1. Nb3TiC2N2 (I4/mmm, No. 139): PET-MAD-S 1.6 (machine-learned potential) (remark: without LO-TO splitting) maximum zone-center phonon frequency (no LO-TO splitting) 577 cm-1
2. PdNi2S4 (Cmmm, No. 65), at p = 6 GPa: r2SCAN (remark: without LO-TO splitting) maximum zone-center phonon frequency (no LO-TO splitting) 334 cm-1
3. PbSn2S2Se (Cmc21): PBEsol (remark: without LO-TO splitting) maximum zone-center phonon frequency (no LO-TO splitting) 189 cm-1
4. TiNbMoCu (F-43m): HSEsol (remark: without LO-TO splitting) maximum zone-center phonon frequency (no LO-TO splitting) 244 cm-1
5. Li2GeSe2Te (Imm2, No. 44): PET-OMAD-S (machine-learned potential) (remark: without LO-TO splitting) maximum zone-center phonon frequency (no LO-TO splitting) 376 cm-1
6. Pd3TeSe5 (R3, No. 146): PBEsol (remark: without LO-TO splitting) maximum zone-center phonon frequency (no LO-TO splitting) 217 cm-1
7. GaNi2Ca (R-3m, No. 166): PET-OMat-S (machine-learned potential) (remark: without LO-TO splitting) maximum zone-center phonon frequency (no LO-TO splitting) 261 cm-1
8. Ba2Cd4P2SbAs (I4mm): SevenNet-l3i5 (machine-learned potential) (remark: without LO-TO splitting) maximum zone-center phonon frequency (no LO-TO splitting) 251 cm-1
9. Zn2AgI5 (P1, No. 1): r2SCAN (remark: without LO-TO splitting) maximum zone-center phonon frequency (no LO-TO splitting) 206 cm-1
10. BiAlZn2O6 (R3, No. 146): SevenNet-l3i5 (machine-learned potential) (remark: without LO-TO splitting) maximum zone-center phonon frequency (no LO-TO splitting) 607 cm-1
11. InAl4SbAs4 (Imm2), +0.5% biaxial strain in the (001) plane: PBEsol (remark: without LO-TO splitting) maximum zone-center phonon frequency (no LO-TO splitting) 360 cm-1
12. LuInS2 (R3m): r2SCAN (remark: without LO-TO splitting) maximum zone-center phonon frequency (no LO-TO splitting) 282 cm-1
13. PdRhTa2 (P4/mmm, No. 123): PET-OMat-S (machine-learned potential) (remark: without LO-TO splitting) maximum zone-center phonon frequency (no LO-TO splitting) 181 cm-1
14. Ta2Mg3CaN6 (P1, No. 1): PET-OMat-S (machine-learned potential) (remark: without LO-TO splitting) maximum zone-center phonon frequency (no LO-TO splitting) 856 cm-1
15. RuTiWTa (F-43m, No. 216), in the unit cell of TaWMoRu: LDA (remark: without LO-TO splitting) maximum zone-center phonon frequency (no LO-TO splitting) 287 cm-1
16. GaInCu2Se4 (I-42m, No. 121): r2SCAN (remark: without LO-TO splitting) maximum zone-center phonon frequency (no LO-TO splitting) 251 cm-1
17. CaTl2GeS4 (I-42m, No. 121): r2SCAN (remark: without LO-TO splitting) maximum zone-center phonon frequency (no LO-TO splitting) 366 cm-1
18. Sn2Pt2Rh (P-3m1, No. 164): SevenNet-l3i5 (machine-learned potential) (remark: without LO-TO splitting) maximum zone-center phonon frequency (no LO-TO splitting) 178 cm-1
19. Ba2NCl (R-3m, No. 166): r2SCAN (remark: without LO-TO splitting) maximum zone-center phonon frequency (no LO-TO splitting) 363 cm-1
20. NiV3Ti2 (R-3m, No. 166): PET-OMat-S (machine-learned potential) (remark: without LO-TO splitting) maximum zone-center phonon frequency (no LO-TO splitting) 361 cm-1
21. SnBa2OS3 (Immm, No. 71): PBEsol+U (remark: without LO-TO splitting) maximum zone-center phonon frequency (no LO-TO splitting) 495 cm-1
22. Br (I4/m, No. 87): HSE06+D3 (remark: without LO-TO splitting) maximum zone-center phonon frequency (no LO-TO splitting) 281 cm-1 [measured: Br (Cmce): highest zone-centre phonon 301 cm⁻¹ (Raman spectroscopy)]
23. TiHgCu2Se2Te2 (Fmm2, No. 42): PET-OMAD-S (machine-learned potential) (remark: without LO-TO splitting) maximum zone-center phonon frequency (no LO-TO splitting) 312 cm-1
24. CuTi4Sc (P4/mmm, No. 123): PET-MAD-S 1.6 (machine-learned potential) (remark: doubtful: it relaxed to a cell whose proportions differ from the given one's by over 8%; without LO-TO splitting) maximum zone-center phonon frequency (no LO-TO splitting) 264 cm-1
25. NbAsP (C2/m, No. 12), strained +1.2% in shear between [001] and [010]: N12 (remark: without LO-TO splitting) maximum zone-center phonon frequency (no LO-TO splitting) 399 cm-1
26. CaSrO2 (R-3m, No. 166): PET-OMat-S (machine-learned potential) (remark: without LO-TO splitting) maximum zone-center phonon frequency (no LO-TO splitting) 430 cm-1
27. GaAgP2Se5S (P1, No. 1): rVV10 (remark: without LO-TO splitting) maximum zone-center phonon frequency (no LO-TO splitting) 491 cm-1
28. FeAsTe (P2_1/c, No. 14): HSE06 (remark: without LO-TO splitting) maximum zone-center phonon frequency (no LO-TO splitting) 348 cm-1
29. InTa8 (I4/mmm, No. 139): PBEsol (remark: without LO-TO splitting) maximum zone-center phonon frequency (no LO-TO splitting) 186 cm-1
30. GaCuMo2 (Pmmm, No. 47), in the unit cell of V2CuGa: PBEsol (remark: without LO-TO splitting) maximum zone-center phonon frequency (no LO-TO splitting) 313 cm-1
31. full-Heusler SnPd2Y: r2SCAN (remark: without LO-TO splitting) maximum zone-center phonon frequency (no LO-TO splitting) 171 cm-1
32. In4GaP3As2 (R3m), +3% uniaxial strain along [11-20], other dimensions held: PBEsol (remark: without LO-TO splitting) maximum zone-center phonon frequency (no LO-TO splitting) 316 cm-1